DFT-HSE06 run on tetragonal AgIn2LiS4 (space group I-4) finished: volume = 24 Å³ per atom
DFT-HSE06 run on rhombohedral GeHfS2 (space group R-3m) finished: volume = 22 Å³ per atom
BEEF-vdW run on La2Ag3AuSi4 (space group C222) finished: volume = 20 Å³ per atom
DFT-PBEsol run on tetragonal AlBeGaTe4 (space group I-4), (001)-plane biaxial strain: +0.8% finished: volume = 28 Å³ per atom
DFT-PBEsol run on TaVSi2P2 (space group P4mm) finished: volume = 14 Å³ per atom
DFT-HSE06 run on tetragonal AgAsSc2Se2 (space group I-4m2), +1% [100] uniaxial strain finished: volume = 28 Å³ per atom
DFT-PBEsol run on orthorhombic MoSiZr (space group Pnma) finished: volume = 17 Å³ per atom
DFT-r2SCAN run on Rb2Ga2SiGe (space group P-6m2), +2% biaxial strain in the (0001) plane finished: volume = 31 Å³ per atom
DFT-r2SCAN run on tetragonal Pd2Si2Yb (space group I4/mmm) finished: volume = 17 Å³ per atom
DFT-HSE06 run on tetragonal AlO2SY (space group P4mm) finished: volume = 15 Å³ per atom
DFT-PBEsol run on Ti2WAl3 (space group Cmmm) finished: volume = 15 Å³ per atom
MACE-MPA-0 (machine-learned potential) run on tetragonal CGe3Pb4 (space group P-4m2) finished: volume = 28 Å³ per atom
DFT-HSE06 run on BeZn3O4 (space group I-42m), at 5 GPa finished: volume = 10 Å³ per atom
r2SCAN+rVV10 run on Ge6SSeTe4 (space group P3m1) finished: volume = 25 Å³ per atom
BLYP run on tetragonal Al4Si (space group I4/m) finished: volume = 17 Å³ per atom
DFT-r2SCAN run on trigonal CoIn2Ni2 (space group P3m1) (remark: doubtful) finished: volume = 16 Å³ per atom
DFT-PBEsol run on AlB2P3 (space group P3m1), +1.5% uniaxial strain along [0001] finished: volume = 14 Å³ per atom
optB88-vdW run on hexagonal NaH (sodium hydride) (space group P63/mmc) finished: volume = 14 Å³ per atom [measured: NaH (Fm-3m): volume 14.53 Å³/atom (diffraction)]
DFT-r2SCAN run on trigonal La2O2Se (lanthanum oxyselenide) (space group P-3m1), under an applied pressure of 1 GPa finished: volume = 21 Å³ per atom [measured: La2O2Se (P-3m1) at ambient pressure: volume 20.44 Å³/atom (diffraction)]
MACE-MPA-0+D3(BJ) (machine-learned potential) run on kesterite Cu2ZnGeS4 (space group I-4), -1.5% biaxial strain in the (110) plane finished: volume = 18 Å³ per atom
PET-OMat-S (machine-learned potential) run on tetragonal AlCaMgZn2 (space group I-4m2) finished: volume = 21 Å³ per atom
DFT-HSE06 run on tetragonal InY2Zn (space group P4/mmm) finished: volume = 25 Å³ per atom
DFT (LDA) run on cubic Nb3Te (space group Pm-3n) finished: volume = 18 Å³ per atom
DFT-r2SCAN run on cubic C2N4Si (space group Pn-3m), under an applied pressure of 2 GPa finished: volume = 21 Å³ per atom